Benchmark for La3Se4 (I-43d)

Band gap. In the lab it is 0 eV (a metal, no gap). Calculations give 0.00 eV with r2SCAN+rVV10, 0.00 eV with PBEsol, 0.00 eV with HSE06, 0.00 eV with r²SCAN and 0.00 eV with PBE.

Lattice constant a. Experiment gives 9.06 Å (diffraction) and 9.048 Å (Th3P4 type). Calculations give 8.894 Å with HSE06+D3, 9.063 Å with PBE0, 9.061 Å with HSE06, 9.097 Å with PBE, 9.105 Å with r²SCAN, 8.878 Å with LDA, 9.397 Å with vdW-DF2, 8.948 Å with PBEsol, 9.093 Å with SCAN, 9.057 Å with r2SCAN+rVV10, 9.036 Å with rev-vdW-DF2, 8.981 Å with vdW-DF-cx, 9.081 Å with r2SCAN0 and 9.165 Å with BEEF-vdW.

Formation energy. In the lab it is -1340 kJ/mol, or -1.984 eV/atom (formation enthalpy, 298 K). Calculations give -2.255 eV/atom with PBE0, -2.304 eV/atom with r²SCAN, -2.147 eV/atom with revTPSS, -2.436 eV/atom with r2SCAN0, -2.083 eV/atom with vdW-DF3-opt2, -2.237 eV/atom with HSE06, -2.327 eV/atom with r2SCAN+rVV10, -2.022 eV/atom with AM05, -2.072 eV/atom with LDA, -2.338 eV/atom with r2SCAN+D3, -2.215 eV/atom with B3LYP, -2.012 eV/atom with rVV10, -2.049 eV/atom with PBEsol and -2.282 eV/atom with HSEsol.